Calculated properties

When the trigonal Ir₂Pt (0001) surface (P3̄m1) is calculated with the study of adsorption in BEEF-vdW (on RPBE's structures), the spread of the adsorption energy of O over BEEF-vdW's ensemble is 0.17 eV, the spread of the adsorption energy of CO over BEEF-vdW's ensemble is 0.12 eV and the spread of the adsorption energy of O less that of CO over BEEF-vdW's ensemble is 0.21 eV.
We ran r2SCAN on monoclinic BiAsO₄ (C2/c) and found that its volume is 14 Å³/atom. In experiments on BiAsO4 (P21/c), the volume is 13.35 Å³/atom (diffraction).